First-principles data

terbium hydride (TbH2) (Fm-3m, #225) | PBEsol (remark: not the ground state) | cell volume per atom 12 A^3/atom [experimental value: volume = 12.03 Å³/atom (diffraction)]
silver iron fluoride (AgFeF4) (Cmmm, #65) | PBE+U | directional harmonic mean hole mass ⟨1/m_h*⟩⁻¹ 3.522 m₀ | maximum site-projected spin moment 4.278 μB
TaHf2S3Se3 (P3m1, #156) | PBE+rVV10L (remark: doubtful: it includes the strain energy of another functional's geometry) | formation energy per atom -1.3 eV/atom
gold strontium hydride (AuSrH3) (Pm-3m, #221) | PET-OMat-S (machine-learned potential) | polycrystalline longitudinal elastic wave velocity v_l 3.695 km s⁻¹ | S-wave velocity of the polycrystalline material 1.751 km s⁻¹ | Debye characteristic temperature from elastic data 253.0 K
Hg2Zn4SeSTe4 (C2, #5) | LDA (remark: doubtful: it includes the strain energy of another functional's geometry) | formation energy per atom -0.4 eV/atom
bismuth vanadium oxide (BiVO4) (P4/nbm, #125) | HSE06 | calculated E_g 2.3 eV
AgYOSe (R3m, #160), pressure: 12 GPa | PET-OMAD-S (machine-learned potential) | cell volume per atom 16 A^3/atom
WMo3 (P2/m) | SevenNet-l3i5 (machine-learned potential) | cell volume per atom 16 A^3/atom
Al2NP (P3m1, #156), biaxially strained by +1.2% in the (0001) plane | RPBE | ΔE vs. the undeformed cell 2.864 meV per atom | average in-plane normal stress (+ tensile, − compressive) 2.495 GPa
niobium titanium vanadium sulfide (Nb2TiVS8) (Cm, #8) | PBE | magnetization M 0.1 μB per atom
Ga2AlSb3 (P3m1), +2% biaxial strain in the (10-10) plane, other dimensions held | PET-MAD-S 1.6 (machine-learned potential) | ΔE vs. the undeformed cell 8.706 meV per atom | average in-plane normal stress (+ tensile, − compressive) 2.280 GPa
BiSbSe3, sheet, biaxial in-plane strain ε = +2.4% | PBEsol | ionization potential 5.6 eV
BiSbS3 (R3m, #160) | PET-MAD-S 1.6+D3(BJ) (machine-learned potential) | polycrystalline shear modulus in the Voigt-Reuss-Hill approximation 21.09 GPa | aggregate Young's modulus Y (VRH) 53.71 GPa | stiffness matrix element C11 85.80 GPa | stiffness matrix element C12 30.80 GPa | stiffness matrix element C13 24.03 GPa | stiffness matrix element C33 45.95 GPa
mercury barium cobalt oxide (HgBa2CoO4) (P4/mmm, #123) | PBEsol | magnetization M 0.2 μB per atom
tungsten molybdenum telluride (WMoTe4), sheet, uniaxial strain of +1.5% in the sheet plane, transverse to the shortest primitive vector | HSE06@PBE | calculated E_g 1.6 eV
Hg6STe5 (P-4m2, #115) | r2SCAN | formation energy per atom -0.2 eV/atom
wurtzite InAs (P63mc), +1% uniaxial strain along [1-100] | PET-OMAD-S (machine-learned potential) | min. optical phonon freq. at Γ (imag. as negative) 38.84 cm-1
TiSiC2 (R3m, #160) | SevenNet-0 (machine-learned potential) | formation energy per atom -0.2 eV/atom
sodium lithium aluminum hydride (Na2LiAlH6) (Fm-3m, #225) | GW (G₀W₀@PBE) | calculated E_g 4.9 eV
titanium oxide (TiO2) (P4_2/nmc, #137) | LDA (VWN) | calculated minimum direct band gap 2.405 eV [experimental value: TiO2 (anatase, I41/amd): smallest direct gap = 3.5 eV]
tantalum tungsten silicide (TaWSi4) (Cmmm, #65), uniaxial strain ∥ [001]: -1.5% | PBEsol | min. optical phonon freq. at Γ (imag. as negative) 143.4 cm-1
CsCl-type MnNi | r2SCAN | magnetization M 2.4 μB per atom
tungsten chromium oxide (WCrO6) (P4/mmm, #123), biaxially strained by -2% in the (001) plane | WC (remark: doubtful) | maximum site-projected spin moment 0.134 μB
AlBSb2, sheet | PBEsol (remark: without LO-TO splitting) | highest Γ-point phonon frequency 675 cm-1